When NiCoSi2 in P4/mmm (on the lattice of RuCoSi2) is calculated with optB88-vdW, the DOS within ~0.2 eV of EF is 0.613 states/eV per atom and the mean Fermi velocity ⟨vF⟩ is 3.967 10⁵ m/s.

We ran r2SCAN meta-GGA on tetragonal Ba3TaRu2O9 in P4/mmm (remark: not the ground state) and found that its enthalpy of formation is -2.48 eV atom⁻¹.

Experimentally, SnO2 (P42/mnm) has a volume of 11.91 Å³/atom (diffraction). When SnO2 in P6222 is calculated with DFT (PBEsol), the cell volume per atom is 22.7 Å³ per atom.

We ran r²SCAN+rVV10 on half-Heusler YNiBi in F-43m (ε_biax = +1.5% in the (001) plane) and found that its cell volume per atom is 22.6 Å³ per atom.

We ran DFT (PBE) on monoclinic BaTiO2S in Pm (uniaxial strain ∥ [010]: -2.4%, transverse dimensions constant) and found that its mean nearest-neighbour (NN) spacing is 2.107 Å, its min. O–1NN distance is 1.743 Å and its longest O bond length in the first coordination shell is 1.931 Å.

When NbW2Mo3 in C2/m (-1.6% biaxial strain in the (001) plane) is calculated with DFT (PBE), the DOS within ~0.2 eV of EF is 0.477 states/eV per atom.

When orthorhombic Mn2SeSO8 in Amm2 (ε_biax = +2% in the (001) plane) is calculated with r2SCAN meta-GGA, the electron effective mass is 0.54 mₑ.

When ScCl in R-3m is calculated with PBE+D3(BJ), the ρλ figure of merit for basal-plane transport is 15.46 10⁻¹⁶ Ω m² and the c-axis resistivity scaling figure of merit (ρ0λ) is 47.83 10⁻¹⁶ Ω m².